Simulation summary

Q: What does r2SCAN give for LuV2O6 [C2/m, monoclinic]?
A: The E_f is -2.99 eV per atom.

Q: What does r2SCAN give for Ti5Mg3 [Cmmm, orthorhombic]?
A: The theoretical density is 3.509 g/cm^3, the mean nearest-neighbor separation is 2.830 Å, the a is 8.027 Å, the unit cell dimension b is 9.003 Å, the length of lattice vector c is 4.090 Å and the average distance from the Mg site to its 12 nearest neighbors is 2.994 Å.

Q: What does r2SCAN give for SrCd2YTe4 [P2/m, monoclinic]?
A: The average volume per atom is 32.2 Å³ per atom.

Q: What does r2SCAN give for Nb2MoRu [Fm-3m, cubic] (remark: doubtful)?
A: The mean Fermi speed is 4.057 10⁵ m/s.

Task: estimate the SevenNet-l3i5 (machine-learned potential) result for La6TaO12 [R-3] (remark: without LO-TO splitting).
Answer: highest phonon wavenumber at q = 0 (without LO–TO splitting) 673 1/cm

Experimentally, unstrained PbO2 (P42/mnm) has a volume of 13.88 Å³/atom (diffraction).
Q: What does WC give for pyrite-type PbO2 ((001) biaxial strain, ε = -1%)?
A: The average volume per atom is 13.3 Å³ per atom.

Q: What does r2SCAN give for In7AsSb6 [I-4m2, tetragonal]?
A: The E_f is -0.25 eV per atom.

Q: What does B3LYP give for CaV2O6 [P-31m, trigonal]?
A: The calculated E_gap is 3.40 eV.

Task: estimate the PET-OMat-S (machine-learned potential) result for NpCuTe2 [P2_1/c, monoclinic] (remark: doubtful: it relaxed to a cell whose proportions differ from the given one's by over 8%).
Answer: E_f -0.45 eV per atom

Q: What does HSE12s+SOC give for Zn2GaMg [Pmma, orthorhombic] (+1% [001] uniaxial strain)?
A: The density of states within about 0.2 eV of the Fermi energy is 0.273 states/eV per atom.

Task: estimate the r2SCAN result for Rb2SrSn2Se4 [C2/m].
Answer: average volume per atom 33.4 Å³ per atom

In the lab, SiO2 (P42/mnm) shows an optical gap of 8.75 eV (single crystal, 290 K, optical absorption threshold).
Task: estimate the HSE06@PBE result for α-cristobalite SiO2 [P4_12_12, tetragonal].
Answer: calculated minimum direct band gap 7.407 eV

Q: What does PET-OMat-S (machine-learned potential) give for Bi2O2Se [I4/mmm] (-2.4% uniaxial strain along [100])?
A: The E_strain is 3.706 meV/atom and the uniaxial tensile stress (negative in compression) is -2.436 GPa.

Task: estimate the PBEsol result for Na2InBiBr6 [R3, rhombohedral].
Answer: E_f -1.17 eV per atom

Q: What does PBEsol give for BaPbSn2O6 [Pmm2, orthorhombic] ((010) biaxial strain, ε = -1.5%)?
A: The average volume per atom is 13.6 Å³ per atom.

Experiment gives HgS (F-43m) a volume of 25.05 Å³/atom (diffraction).
Q: What does r2SCAN give for HgS [R3m]?
A: The average volume per atom is 26.2 Å³ per atom.